Calculated properties

- Y2GaAl4Si in Amm2, -1.5% biaxial strain in the (001) plane: DFT (r2SCAN) calculated band gap 0.00 eV
- MgHfPtZn in P4/nmm: TM (remark: doubtful: it includes the strain energy of another functional's geometry) total-energy difference E − E(ordered F-43m) 33.85 meV atom⁻¹
- LiOsCl6 in R-3: hybrid DFT (HSE06) (remark: doubtful: two programs disagree under PBEsol) D_calc 3.565 g/cm^3
- W6S3O in Amm2: rVV10 formation energy per atom -0.22 eV atom⁻¹
- CrHfPt6 in P4/mmm: rMS-RPBEl calculated band gap 0.00 eV
- ordered CdS0.8Se0.2 in I4/m, +2% uniaxial deformation along [001], cell otherwise fixed: DFT (r2SCAN) strong-absorption edge at α = 10 × 10⁴ cm⁻¹ 2.679 eV, reflectivity R(λ = 589 nm) 28.59 %, index of refraction at 589 nm 3.295, extinction coefficient k at 589 nm 0.104, index of refraction at 193 nm 1.557, extinction coefficient k at 193 nm 1.851
- inverse Heusler Fe2CoSi in F-43m, biaxial ε_∥ = +3%, (001) plane: DFT (LDA) volume 10.5 Å³ per atom
- CsHgN3O6 in R3, biaxial ε_∥ = -4.5%, (0001) plane: WC calculated lowest direct bandgap 2.125 eV
- Pd3Au2Sn3 in R-3m: DFT-PBEsol (remark: without LO-TO splitting) maximum zone-center phonon frequency (no LO-TO splitting) 194 cm^-1
- MnFe5Al4 in P4/mmm: SevenNet-l3i5 (machine-learned potential) (remark: without LO-TO splitting) maximum zone-center phonon frequency (no LO-TO splitting) 342 cm^-1
- Eu3ScPt4 in P4/mmm: hybrid DFT (HSE06) electronic DOS in a window of about ±0.2 eV centered on the Fermi energy 0.350 states/eV per atom, electron spin polarization in an energy window around E_F 25.95 %, highest spin moment of any atom 6.956 μB
- YAl12 in Fm-3m: PET-MAD-S 1.6 (machine-learned potential) arithmetic mean of the Voigt and Reuss shear moduli 30.06 GPa, Hill-averaged Young's modulus 75.86 GPa, elastic modulus C11 73.53 GPa, elastic modulus C12 42.92 GPa, elastic modulus C44 47.11 GPa, ν_VRH 0.262
- CsIrF6 in R-3m: DFT (r2SCAN) volume 18.3 Å³ per atom
- Y2C electride in R-3m, +3.38% shear strain between [11-20] and [0001]: DFT (r2SCAN) electronic DOS in a window of about ±0.2 eV centered on the Fermi energy 0.756 states/eV per atom, average Fermi velocity 2.254 10⁵ m/s, E(ε) − E(0) 1.234 meV atom⁻¹, shear component of the stress tensor 0.498 GPa
- ordered ScP0.5Sb0.5 in P63/mmc: DFT-PBEsol elastic modulus C33 134.4 GPa, elastic modulus C44 74.94 GPa, ν_VRH 0.309, v_L (polycrystal) 5.286 km s⁻¹, transverse wave speed c_T in a polycrystalline solid 2.780 km s⁻¹, elastic Debye temperature θ_D 335.1 K
- LuZrBi in P4/nmm: DFT (r2SCAN) softest optical mode frequency at q = 0 (negative if unstable) 55.18 cm^-1
- CH7N7O4 in Pc: HSE06+D3 lattice parameter a 3.474 Å, cell length b 7.288 Å, lattice parameter c 13.76 Å, D_calc 1.731 g/cm^3, avg. NN distance r_NN 1.114 Å, conventional-cell β 93.91 °; vs measured: a = 3.599 Å (single crystal, 293 K, single-crystal X-ray diffraction, on the paper's own axes)
- VPO5 in P42/mbc, uniaxial strain ∥ [001]: -1%: DFT (r2SCAN) harmonic mean of the directional hole effective masses 4.151 m0, E(ε) − E(0) 0.719 meV atom⁻¹, stress along the uniaxial loading direction (positive for tension) -1.788 GPa
- CsKTeF6 in P312: hybrid DFT (HSE06) calculated band gap 5.37 eV
- GaBNAs in Pmm2: DFT-PBEsol formation energy per atom -0.12 eV atom⁻¹
- FeP4 in C2221: BLYP volume 15.4 Å³ per atom; vs measured: volume 14.13 Å³/atom (diffraction)
- NbW2Te6 in Cm: BEEF-vdW (remark: doubtful: it includes the strain energy of another functional's geometry) formation energy per atom -0.13 eV atom⁻¹
- Ge2O3 in R-3: vdW-DF2 calculated lowest direct bandgap 3.469 eV
- Zn3Bi2 in P-3m1: DFT (r2SCAN) calculated band gap 0.00 eV
- Ba3ZnSe4 in R-3c: PBEsol+D3(BJ) (remark: doubtful: it includes the strain energy of another functional's geometry) formation energy per atom -1.68 eV atom⁻¹
- ordered Ta0.25Nb0.75Ni2Cu in Fmm2: MS0 electronic DOS in a window of about ±0.4 eV centered on the Fermi energy 0.555 states/eV per atom
- Zr4MoGa3 in I4/mcm, at 4 gigapascals: DFT (r2SCAN) volume strain ε_V -2.844 %
- ZrPtS4 in P2/m: rev-vdW-DF2 volume 20.3 Å³ per atom
- AgBiOSe in P4/nmm: SevenNet-l3i5 (machine-learned potential) elastic modulus C44 11.56 GPa, ν_VRH 0.367, v_L (polycrystal) 3.344 km s⁻¹, transverse wave speed c_T in a polycrystalline solid 1.533 km s⁻¹, elastic Debye temperature θ_D 191.0 K
- W2Mo in Cmcm, +0.8% biaxial strain in the (001) plane: EAM (force field) volume 16.0 Å³ per atom
- WMo6 in I4/mmm: PET-OMat-S (machine-learned potential) softest optical mode frequency at q = 0 (negative if unstable) 83.13 cm^-1
- NiAs-type IrSn, +1.5% equibiaxial strain in (11-20), other strain components zero: PET-OMAD-S (machine-learned potential) E(ε) − E(0) 9.648 meV atom⁻¹, direction-averaged in-plane stress σ_ip (positive for tension) 5.190 GPa